crystal & space group & system & functional & remark & result & lab value \\
\hline
Ag5SbS4 & No. 12 & +2% uniaxial strain parallel to [100] & GGA-PBEsol & - & average volume per atom 19.3 Å3/atom & unstrained Ag5SbS4 (Cmc21): volume = 20.87 Å³/atom (diffraction) \\
rutile-type manganese(II) fluoride & - & - & GGA-PBEsol & - & largest single-site spin moment (m_max) 4.416 μB & ordered moment = 5 μB (rutile, for Mn) \\
GaBP2 & No. 115 & keeping the GaBAs2 lattice & GGA-PBEsol & - & compression modulus 61 GPa & - \\
In2Ga3P5 & No. 8 & - & GFN1-xTB (tight binding) & - & Debye temperature from elastic wave velocities 335.4 K & - \\
Hf2CrIr & P4/mmm & - & r²SCAN & - & enthalpy of formation -0.48 eV/atom & - \\
EuAg2Si2 & No. 139 & (110)-plane biaxial strain: -0.8% & GGA-PBEsol & - & (110) out-of-plane strain 0.775 % & - \\
AgPSe2 & No. 166 & - & r²SCAN & - & mass density 6.117 g/cm³; avg. NN distance rNN 2.678 Å; cell length a 3.778 Å; cell parameter along the c axis 19.55 Å; mean P-site bond distance (CN = 6) 2.630 Å & - \\
C7H8N4Se & No. 4 & - & DFT-LDA & doubtful & electron effective mass 5.89 m₀ & - \\
Fe3Sn2 & No. 166 & - & PBEsol+DMFT & - & largest screened d-shell local moment in the paramagnetic phase 1.490 μB; highest instantaneous on-site magnetic moment of the d electrons 2.170 μB; QP mass enhancement 3.641 & - \\
Ni6BBi2 & No. 225 & - & GGA-PBEsol & - & density of states N(E) averaged over approximately EF ± 0.2 eV 0.889 states/eV per atom & - \\
high-temperature barium metasilicate & - & (100)-plane biaxial strain: -3.6%, cell clamped out of plane & TM & - & computed electronic band gap 4.95 eV & - \\
samarium arsenate & No. 88 & (001)-plane biaxial strain: -0.8% & HSE12 & - & average volume per atom 12.1 Å3/atom & - \\
Na2Se5 & No. 12 & under +1.5% shear between [001] and [010] & HSE & - & avg. NN distance rNN 2.588 Å; shortest Na nearest-neighbour distance 3.018 Å; longest Na bond length in the first coordination shell 3.639 Å & - \\
Mn2Ru5RhGa4 & Cm & +3% biaxial strain in the (010) plane & GGA-PBEsol & not the ground state & average volume per atom 13.6 Å3/atom & - \\
BiSbSeTe2 & - & sheet & GGA-PBEsol & - & average in-plane Young's modulus of the sheet 57.06 N/m & - \\
Rb2SrCdSb2 & No. 115 & keeping the Rb2SrCdAs2 lattice & HSE & - & avg. NN distance rNN 3.211 Å; mean Sb-site bond distance (CN = 4) 3.068 Å & - \\
CaPd4O8 & No. 166 & - & GGA-PBEsol & - & enthalpy of formation -0.80 eV/atom & - \\
Hf3ZrO8 & No. 121 & (001)-plane biaxial strain: -2% & r²SCAN & without LO-TO splitting & highest Γ-point phonon frequency 753 1/cm & - \\
Tl2SnF2Cl4 & No. 12 & (001)-plane biaxial strain: -1% & HSE & - & computed direct band gap 4.479 eV & - \\
CrMn2AlB4 & Pmmm & - & HSE12s & - & compression modulus 291 GPa & - \\
Ta2NbMo6 & No. 12 & - & r²SCAN & - & average volume per atom 16.3 Å3/atom & - \\
CoGeO3 & R32 & - & SevenNet-l3i5 (machine-learned potential) & without LO-TO splitting & highest Γ-point phonon frequency 653 1/cm & - \\
KLi2IrH6 & No. 164 & - & SG4 & - & stiffness matrix element C33 75.69 GPa; stiffness matrix element C44 1.61 GPa; Hill-averaged Poisson ratio 0.300 & - \\
Tb3Cr4Ni9C2 & No. 191 & - & GGA-PBE & - & enthalpy of formation -0.11 eV/atom & - \\
HgMnSeTe & No. 115 & - & WC & not the ground state; doubtful: it includes the strain energy of another functional's geometry & enthalpy of formation -0.09 eV/atom & - \\
In3Al2B3P8 & No. 16 & (010)-plane biaxial strain: -1% & M08-HX & - & computed electronic band gap 3.03 eV & - \\
PuRu2Si2 & No. 69 & (001)-plane biaxial strain: +3.6% & r²SCAN & not the ground state & average volume per atom 17.6 Å3/atom & - \\
HfZrMoN2 & Cm & - & r²SCAN & - & enthalpy of formation -1.43 eV/atom & - \\
NaSrSb & No. 194 & +1% strain along [1-100], no Poisson relaxation & rSCAN & - & strain energy 0.338 meV atom⁻¹; σ_uniaxial (tensile > 0) 0.384 GPa & - \\
Sr3Sc4O9 & No. 146 & - & MACE-MPA-0 (machine-learned potential) & - & stiffness matrix element C44 44.80 GPa; Hill-averaged Poisson ratio 0.282; polycrystalline longitudinal sound velocity 6.953 km s⁻¹; aggregate shear-wave velocity VS 3.833 km s⁻¹; Debye temperature from elastic wave velocities 526.5 K & - \\
CuAlSSe & No. 7 & P1 ordering, 50% unlike pairs & r²SCAN & - & electron effective mass 0.20 m₀ & - \\
Li2ZnGeSe4 & Pmn21 & - & r²SCAN & - & computed electronic band gap 1.80 eV & Li2ZnGeSe4 (Pc): band gap = 2.5 eV (powder, diffuse reflectance) \\